crystal  space group  system  theory  remark  mean atomic volume [Å³/atom]  measured
ZnCdSSe  P3m1, no. 156  -  PBEsol  -  23.5  -
L12 Pd3Fe  -  at 2.5 GPa  PBEsol  -  13.8  -
Ag2Hf2ScY  P-1, no. 2  -  PET-MAD-S 1.6 (machine-learned potential)  -  22.0  -
PbSb2SnO6  R3, no. 146  -  PBEsol  -  18.7  -
MgSiO3  Ibam  -  SevenNet-0 (machine-learned potential)  -  14.4  MgSiO3 (Pbca): volume = 10.41 Å³/atom (diffraction)
Co3CaB  Pm-3m, no. 221  -  r2SCAN  doubtful: the cell's symmetry or starting geometry may have kept it from a lower structure  13.0  -
ordered PbS0.75Se0.25  I4/mmm, no. 139  -  PET-MAD-S 1.6 (machine-learned potential)  -  27.5  -
PtPdCr6N2  Fm-3m, no. 225  -  PBEsol  -  10.9  -
InLa2S4Cl  C2/m, no. 12  -  r2SCAN  -  23.7  -
Bi3HfHgLa  P2_1/m, no. 11  -  PBEsol  -  27.9  -
LaCuOTe  P4/nmm  -  HSE06  -  20.6  -
PtAg8  I4/mmm  -  r²SCAN+rVV10  -  16.6  -
AuRh2Ge  P4/mmm, no. 123  -  r²SCAN+rVV10  -  14.7  -
Rb2NaLuF6  I4/m  -  SevenNet-l3i5 (machine-learned potential)  -  17.6  -
Sc2Y  I4/mmm  -  PET-OMAD-S (machine-learned potential)  -  25.9  -
Ca2Au2SeTeF2  P4mm  -  vdW-DF  -  21.2  -
WCaF6  Fm-3m, no. 225  -  r2SCAN  -  18.6  -
Li4RbCsBr6  C2/m, no. 12  -  PET-MAD-S 1.6 (machine-learned potential)  -  28.5  -
HgRh2O4  Fd-3m  -  r²SCAN+D3(BJ)-ATM  -  12.4  -
Ga3NAs2  Imm2  -  HSE06  -  18.4  -
Ga3Cs3Sb2AsH3  R3, no. 146  -  WC  -  26.3  -
chalcopyrite silver indium selenide  I-42d, no. 122  -  OFR2  -  27.4  volume = 27.00 Å³/atom (diffraction)
cobalt(II) selenide  P6_3/mmc, no. 194  -  LDA  -  13.6  volume = 15.12 Å³/atom (diffraction)
Si7C  P-4m2, no. 115  biaxial ε∥ = -2.4%, (110) plane  mBEEF  -  16.6  -
LiI  P-3m1  -  LDA  -  29.7  LiI (Fm-3m): volume = 27.00 Å³/atom (diffraction)
CdCaSr  P4/nmm, no. 129  -  HSE06  -  38.9  -
RhMo2Nb2Ta  I4mm, no. 107  at 12 GPa  HSE06  -  15.6  -
AlIn2AsSb2  I-4m2, no. 119  -  r2SCAN  -  31.0  -
Sr2H3Br  P-3m1, no. 164  -  r²SCAN+D3(BJ)  -  17.7  -
ordered MgSe0.5Te0.5  I-42d, no. 122  -  r2SCAN  -  29.7  -
Cr4MoSc  F-43m, no. 216  -  OFR2  -  13.4  -
NaCsPH  P3m1, no. 156  -  PBEsol+D4  -  25.6  -